Simulation summary

* cubic AlN in F-43m: HSE06 calculated minimum vertical band gap 5.511 eV [expt.: AlN (F-43m): smallest direct gap = 5.93 eV (film, spectroscopic ellipsometry)]
* Co2PtNiAs2 in P-62m: PBEsol (remark: doubtful: it includes the strain energy of another functional's geometry) E_f -0.1 eV/atom
* Ga4Na9 in Cmcm, (001) in-plane biaxial strain of -1.5%: PBEsol average volume per atom 25 Å³ per atom
* AsBiCu2Mn2 in P4mm: PBEsol magnetic moment per atom 1.3 μB per atom
* KLaHfZrO6 in I-4: MACE-MPA-0 (machine-learned potential) average volume per atom 14 Å³ per atom
* BBiPd6Zn in P-6: SevenNet-l3i5 (machine-learned potential) average volume per atom 15 Å³ per atom
* GeS5Se3Sn3 in Pm, (001) in-plane biaxial strain of -0.8%: PBE0@PBE calculated energy gap 1.7 eV
* Li3GeC2 in Imm2: PBE calculated energy gap 1.0 eV
* Ba2TiSnO6 in P4/mmm, +2% biaxial strain in the (001) plane: PBEsol average volume per atom 14 Å³ per atom
* CsPbI3 in I4/mcm, +2.4% uniaxial strain along [100]: PBEsol reciprocal of the direction-averaged inverse hole effective mass 0.185 m_e, energy relative to the unstrained structure 0.802 meV atom⁻¹, σ_uniaxial (tensile > 0) 0.236 GPa
* Al2InN6Sc3 in Cm, (001) in-plane biaxial strain of -0.75%: r2SCAN+D3(BJ) effective mass of electrons 0.49 m_e
* LiAuS in Fddd, +3% biaxial strain in the (100) plane, other dimensions held: PBE mean nearest-neighbour (NN) spacing 2.441 Å, smallest first-neighbour distance of gold 2.345 Å, first-shell Au bond distance (max.) 2.345 Å
* O8Ti3Zr in P-4m2, (110) in-plane biaxial strain of -3.6%: r²SCAN energy relative to the unstrained structure 22.90 meV atom⁻¹, mean biaxial stress (tension positive) -8.233 GPa
* Al2NP in R3m, Pm order with 50% unlike pairs: MACE-MPA-0 (machine-learned potential) average volume per atom 15 Å³ per atom
* Ga3Al3As5Sb in P3m1: PET-OMat-S (machine-learned potential) (remark: without LO-TO splitting) maximum zone-center phonon frequency (no LO-TO splitting) 357 cm⁻¹
* tetragonal HfO2, 12 GPa: PBEsol calculated energy gap 4.5 eV [expt.: HfO2 (phase not stated): band gap = 6.0 eV (gate oxide)]